Simulation summary

1. SrAg2GeSi (I4mm): HSE03 electronic DOS in a window of about ±0.4 eV centered on the Fermi energy 0.281 states/eV per atom
2. Au$_{7}$Sb$_{3}$ (P$\bar{1}$), neutral Sb vacancy (VSb) (8-fold site), 30 atoms per supercell: DFT (PBEsol) electronic DOS in a window of about ±0.4 eV centered on the Fermi energy 0.383 states/eV per atom
3. (100)-oriented B$_{5}$N$_{4}$P surface (I$\bar{4}$), 6.0 Å thick film: mBEEF (remark: doubtful: it includes the strain energy of another functional's geometry) specific surface energy 2.75 J m-2
4. Ti5AlSb2 (I4/mcm): DFT (PBEsol) electronic DOS in a window of about ±0.4 eV centered on the Fermi energy 0.942 states/eV per atom, isotropic shear modulus μ (Hill approximation) 69.14 GPa, polycrystalline Young's modulus (Hill) 175.6 GPa, elastic modulus C$_{11}$ 245.9 GPa, elastic modulus C$_{12}$ 95.77 GPa, elastic modulus C$_{13}$ 62.03 GPa
5. Cs2PbCl2At2 (I4/mmm), (100) surface, 5.7 Å film: HSEsol ionisation energy 5.92 eV
6. (110)-oriented MgLa$_{2}$Y surface (P4mm), 10.4 Å thick film: MS-B86bl workfunction 2.87 eV
7. BaLaZnNbO$_{6}$ (P1), neutral O vacancy (VO) (site 5 of 6), pure-element reservoirs, 40-atom supercell: DFT (r2SCAN) formation energy E$_{f}$ 5.64 eV
8. (010)-oriented Na$_{3}$Sr$_{2}$CaSb$_{2}$Bi surface (Amm2), 20.9 Å thick film: DFT (r2SCAN) ionisation energy 2.76 eV
9. Sc3CoIn3Ge2 (P-62m), (10-10) surface, 18.2 Å film: hybrid DFT (HSE06) electronic DOS in a window of about ±0.2 eV centered on the Fermi energy 0.277 states/eV per atom
10. rock-salt InAs (Fm-3m), Sn substituting for In, 1 in 16: DFT (r2SCAN) electronic DOS in a window of about ±0.4 eV centered on the Fermi energy 0.527 states/eV per atom
11. black P: vdW-DF2 volume per atom 22.7 A^3/atom; vs experimental value: volume 19.03 Å³/atom (293 K, diffraction)
12. MgAg3ZnGa (P21/m), (001) surface, 8.9 Å film: DFT (r2SCAN) (remark: doubtful) workfunction 4.07 eV
13. CuTeSeCl (P2$_{1}$/c), 2D sheet, 2-layer-thick film: HSE06+D3 computed E$_{gap}$ 2.07 eV
14. SrAg$_{2}$Al$_{2}$ (Cmme), Sn-for-Al substitution (SnAl) (4-fold site), on 1 of 12 sublattice sites: DFT (r2SCAN) unit-cell edge length a 6.352 Å, unit-cell edge length b 6.349 Å, unit cell dimension c 11.04 Å, ⟨d⟩ from the doped site to its 4 NNs 2.801 Å, change in cell volume per atom 1.246 %
15. Fe5Co3PdNi (P4mm), (110) surface, 7.6 Å film: DFT (PBEsol) largest local magnetic moment (spin contribution) 2.989 Bohr magnetons
16. HfW$_{2}$O$_{8}$ (P$\bar{3}$m1), 2D sheet, 2-layer-thick film: rVV10 ionisation energy 9.03 eV
17. Mg$_{6}$AuGa (I4/mmm): DFT (PBEsol) minimum optical phonon frequency ω$_{min}$ at the Γ point (imaginary modes negative) 11.51 cm^-1
18. FeSeO$_{4}$ (Pmn2$_{1}$): r²SCAN+rVV10 (remark: not the ground state) enthalpy of formation -0.95 eV/atom
19. NiPtAl$_{2}$O$_{8}$ (Pmmm): TPSS electronic DOS in a window of about ±0.4 eV centered on the Fermi energy 0.522 states/eV per atom
20. Ca2Ni3GaSi4 (C222): DFT (r2SCAN) unit-cell edge length a 5.597 Å, unit-cell edge length b 5.601 Å, unit cell dimension c 9.896 Å
21. (100)-oriented Hf$_{2}$Ni$_{2}$Sn surface (P4$_{2}$/mnm), 7.0 Å thick film: r²SCAN+rVV10 electronic DOS in a window of about ±0.4 eV centered on the Fermi energy 0.673 states/eV per atom
22. (11$\bar{2}$0)-oriented Lu$_{2}$O$_{2}$Se surface (P6$_{3}$/mmc), 3.7 Å thick film: r²SCAN+D3(BJ) specific surface energy 1.19 J m-2
23. In$_{7}$GaAs$_{6}$Sb$_{2}$ (Pm), Pb-for-In substitution (PbIn) (site 6 of 7), on 1 of 14 sublattice sites: DFT (r2SCAN) unit-cell edge length a 10.75 Å, unit-cell edge length b 4.381 Å, unit cell dimension c 10.72 Å, ⟨d⟩ from the doped site to its 4 NNs 2.817 Å, change in cell volume per atom 1.392 %
24. Rb$_{3}$K$_{3}$Cd$_{6}$As$_{4}$P$_{2}$ (C2/m): hybrid DFT (HSE06) ΔH$_{mix}$ relative to RbKCd$_{2}$P$_{2}$ (P$\bar{3}$m1) and RbKCd$_{2}$As$_{2}$ (P$\bar{3}$m1) 0.052 meV per atom